Computed values

| Compound | Space group | System | Functional | Remark | Average volume per atom [Å³/atom] | lab value |
|---|---|---|---|---|---|---|
| tetragonal Al3Cu6NbTi2 | P4/mmm | - | PET-OMat-S (machine-learned potential) | - | 14 | - |
| trigonal InMoNbC | P-3m1 | - | PET-OMAD-S (machine-learned potential) | - | 15 | - |
| rhombohedral ordered In0.75Ga0.25P | R-3m | - | PET-MAD-S 1.6 (machine-learned potential) | - | 20 | - |
| hexagonal Zr2SiC | P6_3/mmc | - | r2SCAN | - | 16 | - |
| rhombohedral Cu2LuLaO6 | R32 | - | PBEsol | - | 11 | - |
| trigonal VNbS2Se2 | P-3m1 | - | r2SCAN+rVV10 | - | 20 | - |
| monoclinic Hg4CdMgS6 | Cm | uniaxial strain ε = -0.8% along [100] | r2SCAN | - | 25 | - |
| trigonal Ir3Si2 | P-3m1 | under biaxial strain of +2% in the (0001) plane | PBEsol | - | 14 | - |
| tetragonal TaBa2O4 | I4/mmm | - | r2SCAN | - | 16 | - |
| trigonal Ga3As2Se | P-3m1 | - | vdW-DF-cx | - | 20 | - |
| tetragonal Al5Cu4Ir | P4/mmm | - | PBEsol | - | 13 | - |
| CoPtNiSi3 | Pmm2 | -0.5% biaxial strain in the (100) plane | r2SCAN | - | 13 | - |
| rhombohedral Hg2Cd3SSe4 | R3m | uniaxial strain ε = +2% along [0001] | Stillinger-Weber (force field) | - | 28 | - |
| orthorhombic Al2PtCo3Ir2 | Pmmm | under biaxial strain of +0.5% in the (001) plane | PBEsol | - | 13 | - |
| TiMn2In | P4/mmm | - | MACE-MPA-0 (machine-learned potential) | - | 16 | - |
| FeB-type hafnium monosilicide | - | - | MACE-MPA-0 (machine-learned potential) | - | 17 | volume = 16.97 Å³/atom (diffraction) |
| hexagonal ScSeF | P6_3mc | - | HSE12 | - | 18 | - |
| La4Zn4Al3In | Pm | -2.25% uniaxial strain along [100] | CHGNet 0.3.0 (machine-learned potential) | - | 24 | - |
| trigonal ordered Sr0.25Ba0.75Au | P3m1 | - | HSE06 | - | 41 | - |
| monoclinic TiZrHf2O8 | C2/m | - | r2SCAN | - | 12 | - |
| rhombohedral Ni2Co2PtSi10 | R3m | - | GFN1-xTB (tight binding) | doubtful: it relaxed to a cell whose proportions differ from the given one's by over 8% | 16 | - |
| Ag3TeO3F3 | R3 | - | PBEsol | - | 14 | - |
| V2CO | P63/mmc | - | r2SCAN | - | 9 | - |
| cubic Os4LaAs12 | Im-3 | at 9 GPa | r2SCAN | - | 18 | - |
| tetragonal RhTa | P4/mmm | - | PBEsol | - | 15 | - |
| tetragonal W2Zr3 | I4/mmm | - | r2SCAN | - | 20 | - |
| tetragonal Co2RuV | P4/mmm | - | AM05 | - | 11 | - |
| rhombohedral SnNi4 | R-3m | - | PBEsol | - | 13 | - |
| triclinic C7H6N4Se | P-1 | - | r2SCAN+D3(BJ) | - | 11 | - |
| tetragonal Sn2Cu2Dy | I4/mmm | - | PBEsol | - | 20 | - |
| tetragonal AuPdMn2Sb2 | P-4m2 | - | LDA | - | 20 | - |
| triclinic C3H6Cl6Si3 | P-1 | at 1 GPa | r2SCAN+D3(BJ)-ATM | - | 16 | C3H6Cl6Si3 (P-1) at ambient pressure: volume = 17.37 Å³/atom (293 K, diffraction) |